Computed values

AuGa (#62), (001) slab, 9.7 Å film | DFT-PBE | electron work function: 4.2 eV
ScInN2 (P4/mmm) | DFT-PBEsol | lattice parameter a: 3.214 Å | c-axis length: 4.597 Å | density: 6.567 g cm⁻³ | avg. NN distance rNN: 2.273 Å | separation of the closest pair of atoms: 2.273 Å
CuPt-type InAlP2 | DFT-PBEsol | mean atomic volume: 23 Å3/atom
Pt8In2As (P4/mmm), Pb substituting for In, 1 in 8 | DFT-r2SCAN | lattice parameter a: 4.017 Å | c-axis length: 11.23 Å | average bond length at the dopant site (12 nearest neighbors): 2.891 Å | atomic volume change ΔΩ/Ω0: 0.548 %
Ga4TeSe3 (#156) | PBE+D3(BJ) | lattice parameter a: 3.856 Å | c-axis length: 16.04 Å | density: 5.174 g cm⁻³ | avg. NN distance rNN: 2.486 Å | average bond length from Se to its 3 closest atoms: 2.500 Å
MgZn3O4 (#38), (010) slab, 3.9 Å film | PET-OMAD-S (machine-learned potential) | surface energy: 2.9 J m-2
TiTaSi4 (#38), (010) slab, 7.1 Å film | DFT-PBEsol | avg. NN distance rNN: 2.471 Å | film thickness (nucleus to nucleus): 5.816 Å | separation of the closest pair of atoms: 2.371 Å
Co2Pd, thin film exposing the (001) face, about 12 Å thick ({110} on the underlying cubic axes) | DFT-PBEsol | electron work function: 4.3 eV
TaNbC2, thin film exposing the (110) face, about 11 Å thick ({100} on the underlying cubic axes), with W for the outermost Nb | DFT-PBEsol | avg. NN distance rNN: 2.148 Å | geometric thickness (center to center of the outermost atoms): 9.035 Å | nearest-neighbour distance from a substitution site to the rest of the slab: 2.025 Å
zinc-blende CdTe (F-43m), (110) surface, 4.7 Å film | HSE06@PBE | CBM depth below vacuum: 3.2 eV [observed: CdTe (F-43m): electron affinity = 4.28 eV (p-type)]
BaSrF4 (#129), (100) slab, 4.2 Å film | HSE06@PBE | CBM depth below vacuum: 0.9 eV
Ga2AlAs2Sb (Imm2), (010) surface, 10.3 Å film | LAK | ionisation energy: 4.9 eV
wurtzite aluminum nitride (#186), (10-10) slab, 13.5 Å film | DFT-PBEsol | avg. NN distance rNN: 1.851 Å | film thickness (nucleus to nucleus): 11.60 Å | separation of the closest pair of atoms: 1.770 Å
GeSiO4 (#4), (100) slab, 4.4 Å film | HSE06@PBE | theoretical band gap: 6.1 eV
NiAs-type BiNi (#194), (10-10) slab, 3.6 Å film | PET-OMat-S (machine-learned potential) | surface energy: 0.6 J m-2
TaSe2 (tantalum diselenide), neutral selenium-site vacancy in a sheet, 36-atom cell | DFT-r2SCAN | electronic density of states near the Fermi level (within about 0.4 eV): 0.302 states/eV per atom
BiSbTe3 (#160), atomically thin sheet, 1 layer | PBE+D3 | ionisation energy: 5.0 eV
TiAu2 (#139), (110) slab, 9.7 Å film | DFT (LDA) | electron work function: 5.0 eV
fcc cobalt | optB88-vdW | electronic density of states near the Fermi level (within about 0.2 eV): 1.207 states/eV per atom | ⟨vF⟩: 3.591 10⁵ m/s | spin polarisation near the Fermi level: -74.91 % | maximum site-projected spin moment: 1.609 μB [observed: Co (cubic close-packed (fcc), nanocrystalline, Fm-3m): ordered moment = 1.8 μB (film, 21.6 nm, for Co, 300 K, SQUID magnetometry)]
SnSi5C6 (R3), N substituting for C (site 4 of 4), 1 in 12 | PET-OMAD-S+D3(BJ) (machine-learned potential) | substitution energy E_sub: -1.0 eV
AgTa2Sb3 (#115), magnesium-on-silver substitution, 1 in 4 | SevenNet-l3i5 (machine-learned potential) | substitution energy E_sub: -0.5 eV
LaRhGe3 (#107), (100) slab, 4.5 Å film | optB88-vdW | electronic density of states near the Fermi level (within about 0.2 eV): 0.758 states/eV per atom
NiCu4 (#12), (001) slab, 5.4 Å film | DFT-PBE | surface energy: 1.5 J m-2
NbRu3Al2 (#65), (010) slab, 19.1 Å film | DFT-PBE (remark: doubtful: it includes the strain energy of another functional's geometry) | surface energy: 2.1 J m-2
LuNi2B2C (lutetium nickel borocarbide) (#139), sulfur-on-boron substitution, 1 in 10 | DFT-PBEsol | substitution energy E_sub: 1.1 eV
m-hafnium oxide, neutral native oxygen interstitial, 24-atom cell | HSE06@PBE | theoretical largest energy gap near the Fermi level: 5.726 eV | theoretical electronic gap between occupied and empty levels: 5.726 eV [observed: undoped HfO2 (monoclinic, P21/c): band gap = 6.0 eV (approximate)]
CdGeI6 (#149), atomically thin sheet, 4 layers | r²SCAN+D3(BJ) | CBM depth below vacuum: 6.1 eV
2H-tin disulfide, atomically thin sheet, 1 layer | HSE06@PBE | ionisation energy: 7.3 eV [observed: SnS2 (P-3m1): ionisation energy = 6.54 eV]
Cr (chromium), thin film exposing the (111) face, about 11 Å thick, with Mn for the outermost Cr | DFT (LDA) | theoretical band gap: 0.0 eV
HfZr2N3 (#139), phosphorus-on-nitrogen substitution (next to 1 Hf and 5 Zr), 1 in 15 | DFT-r2SCAN | lattice parameter a: 3.262 Å | c-axis length: 13.88 Å | average bond length at the dopant site (6 nearest neighbors): 2.438 Å | atomic volume change ΔΩ/Ω0: 3.472 %
C15 HfV2, titanium-on-vanadium substitution, 1 in 16 | DFT-r2SCAN | substitution energy E_sub: 0.3 eV
rock salt barium telluride, neutral barium-site vacancy, 32-atom cell | DFT (LDA) (remark: doubtful) | total spin moment ms of the cell: 0.235 μB | maximum site-projected spin moment: 0.025 μB